Simulation summary

Within r2SCAN meta-GGA, NaAg2 [Fd-3m] is found to have a density of states within about 0.2 eV of the Fermi level of 0.274 states/eV per atom.
Within GW (G₀W₀@PBE), tetragonal platinum(II) sulfide (at 8 GPa) is found to have a calculated band gap of 0.92 eV. In the lab, PtS (P42/mmc) at ambient pressure shows an optical gap of 0.8 eV (298 K).
Within DFT (PBE), zirconium monotelluride (ZrTe) [P-6m2] (-1.2% uniaxial strain along [0001]) (remark: doubtful) is found to have a density of states within about 0.2 eV of the Fermi level of 0.173 states/eV per atom.
Within DFT (PBEsol), B1 lanthanum antimonide is found to have a shear modulus (Hill average) of 30.93 GPa, a Young's modulus (Hill average) of 78.64 GPa, an elastic constant C11 of 143.6 GPa, an elastic constant C12 of 14.14 GPa, an elastic constant C44 of 17.92 GPa and a highest zone-centre vibration of the computed cell of 138.1 cm⁻¹.
InAl2N3 [P-3m1] was studied in PBE0@PBE, where its calculated smallest direct gap equals 4.870 eV.
Within MACE-MPA-0 (machine-learned potential), ScAlN2 [P-4m2] is found to have a formation energy of -1.44 eV/atom.
Within DFT (PBE), Y2MgB6 [R-3m] is found to have a bulk modulus of 157 GPa.
Within DFT (PBEsol), Cu3Ir [Pm-3m] is found to have a bulk modulus of 217 GPa.
hexagonal diamond silicon [P63/mmc] (-3% biaxial strain in the (10-10) plane) was studied in DFT (PBEsol), where its transverse speed of sound in a polycrystal equals 4.763 km/s and its elastic Debye temperature equals 590.9 K. In the lab, unstrained Si (Fd-3m) shows a transverse speed of sound of 5.33 km/s. In the lab, unstrained Si (diamond, Fd-3m) shows a Debye temperature of 650 K (0 K).
ordered Ge0.25Si0.75 [P-4m2] (+3% shear strain between [110] and [001]) was studied in LAK, where its calculated smallest direct gap equals 1.170 eV.
cubic BAs [F-43m] (+3% biaxial strain in the (001) plane) was studied in DFT (PBEsol), where its volume equals 14.3 Å³/atom. In experiments on unstrained BAs (F-43m), the volume is 13.63 Å³/atom (diffraction).
wurtzite cadmium sulfide [P63mc] (+1.5% biaxial strain in the (0001) plane, other dimensions held) was studied in DFT (PBE), where its energy relative to the unstrained cell equals 2.671 meV/atom and its mean in-plane stress, positive in tension equals 1.768 GPa.
Within PET-OMAD-S (machine-learned potential), inverse perovskite Sr3NSb is found to have a volume of 27.0 Å³/atom.
LaPb3 [Pm-3m] (at 2 GPa) was studied in r2SCAN+D3(BJ) (remark: doubtful), where its mean Fermi velocity equals 5.649 10⁵ m/s.
Within MACE-MPA-0 (machine-learned potential), WSiC2 [P-4m2] is found to have a formation energy of 0.23 eV/atom.
Within MACE-MPA-0 (machine-learned potential), HfNbN [P3m1] is found to have a lowest optical phonon at the zone centre (negative if imaginary) of 129.2 cm⁻¹.